DFT results

optB88-vdW predicts that ZrNbCN [R3m] has a calculated band gap of 0.00 eV.
r²SCANh gives niobyl arsenate [Cc, #9] a calculated band gap of 3.20 eV.
LDA gives corundum-type Ti2O3 [R-3c] (+1% uniaxial strain along [11-20], other dimensions held) a calculated band gap of 0.00 eV. In the lab, unstrained Ti2O3 (corundum, R-3c) shows a band gap of 0.1 eV (earlier experiment).
PBE gives cubic rubidium hexabromostannate(IV) (+1% biaxial strain in the (110) plane) a calculated band gap of 1.32 eV.
HSE06@PBE gives B1 barium monotelluride a calculated band gap of 2.30 eV.
PBEsol gives Zn₅Sn [R32, #155] (at 10 GPa) a calculated band gap of 0.00 eV.
HSE06 gives Cu3AsS4 [Pmn21] (+0.5% biaxial strain in the (001) plane) a calculated band gap of 0.66 eV. Experimentally, unstrained Cu3AsS4 (Pmn21) has a band gap of 1.24 eV.
PBE0@PBE predicts that bayerite H₃AlO₃ [P2₁/c, #14] has a calculated band gap of 8.24 eV.
HSE06+D3(BJ) gives wurtzite indium monophosphide [P6₃mc, #186] a calculated band gap of 1.58 eV. As measured, InP (P63mc) has a band gap of 1.42 eV (nanostructure, 300 K, photoluminescence).
HSE06@PBE predicts that GaB₂As₃ [Imm2, #44] (-0.5% biaxial strain in the (001) plane) has a calculated band gap of 1.11 eV.
RPBE predicts that Rb₂TaNbO₆ [Fm-3m, #225] (on the lattice of K2TaNbO6) has a calculated band gap of 1.80 eV.
GLLB-SC gives cadmium(II) telluride (+2.4% uniaxial strain along [111]) a calculated band gap of 1.21 eV. Measurements on unstrained CdTe (F-43m) find a band gap of 1.5 eV (bulk).
BLYP predicts that VNb2TaO8 [P2/m] (+2% uniaxial strain along [100]) has a calculated band gap of 0.00 eV.
RPBE+D3 gives Ca₂MgH₄P₂O₁₀ [P-1, #2] a calculated band gap of 5.94 eV.
HSE06@PBE predicts that Ag₂TaNbO₆ [R3, #146] (+3.6% biaxial strain in the (0001) plane) has a calculated band gap of 3.62 eV.
MS2 predicts that GaVO4 [Cmmm] has a calculated band gap of 0.71 eV.
PBE predicts that strontium tin oxide [Imma, #74] (-1.5% biaxial strain in the (001) plane) has a calculated band gap of 1.83 eV. As measured, unstrained SrSnO3 (Pnma) has a band gap of 4.16 eV.
HSE06 gives AlBAs₂ [P-62m, #189] a calculated band gap of 0.00 eV.
r2SCAN gives WMo3 [P2/m] (+2.4% uniaxial strain along [001], other dimensions held) a calculated band gap of 0.00 eV.
HSE06@PBE predicts that InGa₂AlO₆ [R3, #146] (-0.5% biaxial strain in the (0001) plane) has a calculated band gap of 4.08 eV.
PBE0 gives InS [Pnnm] a calculated band gap of 2.91 eV. Experiment gives it a band gap of 1.9 eV (single crystal, 300 K, optical measurements).
PBEsol predicts that SnSi₂O₆ [C2, #5] (at 6 GPa) has a calculated band gap of 3.27 eV.
LDA predicts that WMoS₂Se₂ [Pm, #6] has a calculated band gap of 0.66 eV. When WMoS2Se2 (alloy, P63/mmc) is measured, the optical gap is 1.74 eV (nanostructure, UV-Vis absorbance).
HSE06 gives Sb₂Se₂Te [R3m, #160] (remark: doubtful: the step to a band edge, which was taken from another method's bands, may not hold here) a calculated band gap of 0.27 eV.